monoclinic VPb$_{2}$Br$_{6}$ (C2/m), cell parameters taken from VPb$_{2}$I$_{6}$ | rMS-RPBEl | largest spin moment on one atom: 2.691 μB
tetragonal MnZnSe$_{2}$ (P-4m2) | DFT-LDA (remark: not the ground state) | largest spin moment on one atom: 4.495 μB
cubic Rb$_{2}$LiMoF$_{6}$ (Fm-3m) | r2SCAN+D3(BJ) | largest spin moment on one atom: 1.967 μB
triclinic TiBr$_{2}$Cl (P1) | r²SCAN | largest spin moment on one atom: 0.860 μB
PbRuF6 (R-3), on the lattice of PbMnF6 | r²SCAN | largest spin moment on one atom: 1.304 μB
monoclinic MgV$_{2}$Cl$_{6}$ (C2/m) | HISS (remark: not the ground state) | largest spin moment on one atom: 2.661 μB
tetragonal TmBi$_{2}$O$_{4}$I (P4/mmm) | HSEsol | largest spin moment on one atom: 1.973 μB
CsNdS2 (P63/mmc), +3% biaxial strain in the (0001) plane | PBEsol+SOC | largest spin moment on one atom: 2.879 μB | largest orbital moment on one atom, in size: 1.987 μB
cubic double perovskite Sr$_{2}$MnTeO$_{6}$ | GGA-PBEsol (remark: not the ground state) | largest spin moment on one atom: 3.991 μB | Poisson's ratio (Hill average): 0.311 | longitudinal speed of sound in a polycrystal: 6.134 km/s | transverse speed of sound in a polycrystal: 3.209 km/s | elastic Debye temperature: 456.6 K
orthorhombic Mg$_{2}$NiO$_{3}$ (Immm), under uniaxial strain of -1.5% in the [100] direction | OFR2 | largest spin moment on one atom: 1.509 μB | energy relative to the unstrained cell: 2.096 meV/atom | uniaxial stress, positive in tension: -4.719 GPa
Ba2LaRuO6 (#148) | vdW-DF-cx+U (remark: not the ground state) | largest spin moment on one atom: 1.944 μB [experiment: Ba2LaRuO6 (P-1): ordered moment = 1.96 μB (powder, for Ru, neutron diffraction)]
NiC2N2S2 (C2/m) | BEEF-vdW | largest spin moment on one atom: 1.350 μB [experiment: ordered moment = 1.75 μB (for Ni, 1.5 K, neutron powder diffraction)]
orthorhombic Sc$_{3}$VO$_{4}$Br$_{4}$ (Fmm2) | LDA (VWN) | largest spin moment on one atom: 1.621 μB
monoclinic V$_{2}$S$_{5}$ (C2/c) | r²SCAN | largest spin moment on one atom: 1.818 μB
rhombohedral NiSnO$_{3}$ (R-3), uniaxial ε_[11-20] = -2.25%, ε$_{⊥}$ = 0 | r²SCAN | largest spin moment on one atom: 1.685 μB | energy relative to the unstrained cell: 5.795 meV/atom | uniaxial stress, positive in tension: -7.532 GPa
ilmenite-type MnNiO3 (R-3), -3% biaxial strain in the (0001) plane, other dimensions held | MGGAC | largest spin moment on one atom: 2.659 μB [experiment: unstrained MnNiO3 (R-3): ordered moment = 2.2 μB (for Mn, neutron diffraction)]